First-principles data

At the DFT-PBEsol level, HfZr5Al3N3 (hafnium zirconium aluminum nitride) in Cm (at the lattice parameters of HfZr5Ga3N3) shows a lowest optical phonon at the zone centre (negative if imaginary) of 105.0 cm⁻¹. At the DFT-PBEsol level, CsLi2Sb (cesium lithium antimonide) in R-3m shows a lowest optical phonon at the zone centre (negative if imaginary) of 33.43 cm⁻¹, a mean lattice thermal conductivity at 300 K of 1.139 W/(m K), a lattice thermal conductivity across the c axis at 300 K of 1.493 W/(m K), a lattice thermal conductivity along the c axis at 300 K of 0.431 W/(m K) and a mean lattice thermal conductivity at 300 K with a single isotope of each element of 1.172 W/(m K). At the DFT-PBEsol level, Al3P2Sb in P3m1 (ε_[11-20] = -1.6%, uniaxial) shows a lowest optical phonon at the zone centre (negative if imaginary) of 56.76 cm⁻¹, a mean lattice thermal conductivity at 300 K of 24.77 W/(m K), a lattice thermal conductivity across the c axis at 300 K of 30.10 W/(m K), a lattice thermal conductivity along the c axis at 300 K of 14.12 W/(m K) and a mean lattice thermal conductivity at 300 K with a single isotope of each element of 25.02 W/(m K). According to DFT-PBEsol, KLi2F3 (potassium lithium fluoride) in I4/mmm has a lowest optical phonon at the zone centre (negative if imaginary) of 87.47 cm⁻¹, a mean electronic relative permittivity of 2.075, a long-wavelength refractive index (mean over directions) of 1.440 and a birefringence (extraordinary less ordinary index) of 0.001. At the DFT (r2SCAN) level, the In-Pd-Ni compound In2PdNi in P4/mmm (at the lattice parameters of Mg2PdNi) shows a lowest optical phonon at the zone centre (negative if imaginary) of 95.01 cm⁻¹. According to hybrid DFT (HSE06), CrVO4-type InVO4 (+2.25% shear, axes [010] and [001]) has a lowest optical phonon at the zone centre (negative if imaginary) of 109.3 cm⁻¹. According to DFT (r2SCAN), MgCuO2 (magnesium copper oxide) in Cmme (uniaxial strain ∥ [010]: +3%, transverse dimensions constant) has a lowest optical phonon at the zone centre (negative if imaginary) of 79.76 cm⁻¹. According to EAM (force field), MoPt2-type WPt2 (at 12 GPa) has a lowest optical phonon at the zone centre (negative if imaginary) of 80.23 cm⁻¹. At the r2SCAN+D3(BJ) level, MgTe (magnesium telluride) in R-3m (ε_[11-20] = +1%, uniaxial) shows a lowest optical phonon at the zone centre (negative if imaginary) of 63.13 cm⁻¹. At the DFT-PBEsol level, the La-Au-Cu compound LaAuCu2 in R3m shows a lowest optical phonon at the zone centre (negative if imaginary) of 79.12 cm⁻¹. According to MACE-MPA-0 (machine-learned potential), MgLaAgSi2 (magnesium lanthanum silver silicide) in I-4m2 has a lowest optical phonon at the zone centre (negative if imaginary) of 91.19 cm⁻¹. At the MACE-MPA-0+D3(BJ) (machine-learned potential) level, CuV2O6 (copper vanadium oxide) in P-1 shows a lowest optical phonon at the zone centre (negative if imaginary) of 100.5 cm⁻¹. According to PET-OMAD-S+D3(BJ) (machine-learned potential), alpha-AgGaO2 (+1.5% shear, axes [11-20] and [0001]) has a lowest optical phonon at the zone centre (negative if imaginary) of 75.99 cm⁻¹. At the DFT (r2SCAN) level, CaOBr in C2/m shows a lowest optical phonon at the zone centre (negative if imaginary) of 62.19 cm⁻¹, a mean lattice thermal conductivity at 300 K of 2.850 W/(m K) and a mean lattice thermal conductivity at 300 K with a single isotope of each element of 2.863 W/(m K). At the rev-vdW-DF2 level, PbO (lead oxide) in Pmn21 shows a lowest optical phonon at the zone centre (negative if imaginary) of 51.49 cm⁻¹. According to DFT (r2SCAN), YVO4 in I41/amd has a lowest optical phonon at the zone centre (negative if imaginary) of 92.89 cm⁻¹, a mean lattice thermal conductivity at 300 K of 9.330 W/(m K), a lattice thermal conductivity across the c axis at 300 K of 8.216 W/(m K), a lattice thermal conductivity along the c axis at 300 K of 11.56 W/(m K) and a mean lattice thermal conductivity at 300 K with a single isotope of each element of 9.341 W/(m K). In the lab, it shows a thermal conductivity of 12.1 W/(m K) (along c, 295 K, quasi-one-dimensional flash method), a thermal conductivity of 8.9 W/(m K) (in the basal plane, 295 K, quasi-one-dimensional flash method) and a thermal conductivity of 9.5 W/(m K) (single crystal, along c, undoped, approximate literature average). At the DFT-PBEsol level, the Cd-Co compound Cd4Co in I4/m (biaxially strained by +0.75% in the (001) plane) shows a lowest optical phonon at the zone centre (negative if imaginary) of 52.50 cm⁻¹. According to PET-OMat-S (machine-learned potential), BaCo2C2 (barium cobalt carbide) in I4/mmm has a lowest optical phonon at the zone centre (negative if imaginary) of 95.48 cm⁻¹. According to DFT-PBEsol, the Pd-In compound Pd2In3 in P-3m1 (uniaxial strain ∥ [11-20]: +2%, transverse dimensions constant) has a lowest optical phonon at the zone centre (negative if imaginary) of 87.64 cm⁻¹. At the DFT (r2SCAN) level, Rb2ScGaBr6 (rubidium scandium gallium bromide) in R-3 shows a lowest optical phonon at the zone centre (negative if imaginary) of 10.62 cm⁻¹, a mean electronic relative permittivity of 3.657, a long-wavelength refractive index (mean over directions) of 1.912 and a birefringence (extraordinary less ordinary index) of -0.030. According to DFT-PBEsol, Fe4BiAs (iron bismuth arsenide) in Imma has a lowest optical phonon at the zone centre (negative if imaginary) of 69.63 cm⁻¹. At the hybrid DFT (HSE06) level, PbCaF4 (lead calcium fluoride) in I41/amd shows a lowest optical phonon at the zone centre (negative if imaginary) of 79.09 cm⁻¹. According to DFT (r2SCAN), chalcopyrite In0.5Ga0.5P in I-42d has a lowest optical phonon at the zone centre (negative if imaginary) of 82.24 cm⁻¹, a mean lattice thermal conductivity at 300 K of 40.56 W/(m K), a lattice thermal conductivity across the c axis at 300 K of 41.96 W/(m K) and a mean lattice thermal conductivity at 300 K with a single isotope of each element of 41.52 W/(m K). According to PET-OMat-S (machine-learned potential), Cs2Na3LiBiAs in Pm has a lowest optical phonon at the zone centre (negative if imaginary) of 26.84 cm⁻¹.